DFT results

With vdW-DF-cx, we obtain for C15 CaAl2 (Fd-3m) a volume of 21.0 Å³/atom. When it is measured, the volume is 21.49 Å³/atom (diffraction). Calculations on aluminate sodalite Al6Ca4O16W (I-43m) with hybrid DFT (HSE06) yield a volume of 15.3 Å³/atom. Experiment gives it a volume of 14.85 Å³/atom (diffraction). With r2SCAN+D4, we obtain for orthorhombic cesium lead bromide a volume of 39.9 Å³/atom. As measured, it has a volume of 39.66 Å³/atom (293 K, diffraction). With PBE+D3, we obtain for zincblende cadmium sulfide (F-43m) a volume of 25.1 Å³/atom. Measurements on it find a volume of 24.81 Å³/atom (diffraction). Calculations on VOCl (Pmmn) with SCAN yield a volume of 16.7 Å³/atom. In the lab, VOCl (Pmmn) shows a volume of 16.44 Å³/atom (diffraction). Calculations on Co2Na7O6 (C2/c) with DFT (PBE) yield a volume of 14.7 Å³/atom. Experiment gives Co2Na7O6 (C2/c) a volume of 14.47 Å³/atom (diffraction). Calculations on vacancy-ordered double perovskite Rb2TeBr6 (Fm-3m) with BEEF-vdW yield a volume of 39.0 Å³/atom. Calculations on Nb2O15Pb2Se4 (C2/c) with DFT (r2SCAN) yield a volume of 15.7 Å³/atom. Experimentally, it has a volume of 15.45 Å³/atom (293 K, diffraction). With r2SCAN0, we obtain for Ni2NbSn (Fm-3m) a volume of 14.2 Å³/atom. In experiments on it, the volume is 14.74 Å³/atom (diffraction). Calculations on perovskite samarium scandate with optB86b-vdW yield a volume of 12.7 Å³/atom. Measurements on it find a volume of 12.70 Å³/atom (diffraction). Calculations on Ni3Ta (P21/m) with DFT (r2SCAN) yield a volume of 12.0 Å³/atom. As measured, Ni3Ta (Pmmn) has a volume of 12.34 Å³/atom (diffraction). With RPBE, we obtain for senarmontite (antimony trioxide) (remark: it relaxed far from the starting structure) a volume of 28.5 Å³/atom. As measured, it has a volume of 17.34 Å³/atom (diffraction). Calculations on A15 Cr3Ga with r2SCAN+D4 yield a volume of 14.1 Å³/atom. As measured, it has a volume of 12.58 Å³/atom (diffraction). With DFT-LDA, we obtain for orthorhombic barium bromide (Pnma) a volume of 31.2 Å³/atom. As measured, it has a volume of 33.90 Å³/atom (diffraction). Calculations on alpha-sodium metavanadate (C2/c) with DFT (r2SCAN) yield a volume of 14.0 Å³/atom. Experimentally, NaVO3 (Cc) has a volume of 13.74 Å³/atom (diffraction). Calculations on orthorhombic lithium thioindate with SCAN yield a volume of 22.7 Å³/atom. Experimentally, LiInS2 (Pna21) has a volume of 22.43 Å³/atom (diffraction). Calculations on lanthanum tetraboride (P4/mbm) with r2SCAN+D4 yield a volume of 11.1 Å³/atom. In the lab, it shows a volume of 11.21 Å³/atom (diffraction). Calculations on B2O10Pb4S (P21/c) with optB86b-vdW yield a volume of 14.7 Å³/atom. Experiment gives it a volume of 14.55 Å³/atom (294 K, diffraction). With optB86b-vdW, we obtain for CsCu2I3 (Cmcm) a volume of 34.0 Å³/atom. Measurements on it find a volume of 34.94 Å³/atom (diffraction). With B3LYP, we obtain for Ba2Cl2Cu3O4 (I4/mmm) a volume of 20.5 Å³/atom. In experiments on it, the volume is 19.10 Å³/atom (diffraction). With revPBE+D3, we obtain for columbite nickel niobate (remark: D3 may have made this false) a volume of 11.2 Å³/atom. As measured, it has a volume of 11.09 Å³/atom (diffraction). Calculations on C15 HfV2 (Fd-3m) with r2SCAN+D4 yield a volume of 16.7 Å³/atom. In experiments on it, the volume is 16.80 Å³/atom (diffraction). With SCAN, we obtain for CsCl-type cesium bromide (Pm-3m) a volume of 39.8 Å³/atom. With revTPSS, we obtain for AlI3 (P21/c) (remark: it relaxed far from the starting structure) a volume of 67.0 Å³/atom. As measured, AlI3 (P21/c) has a volume of 41.17 Å³/atom (diffraction).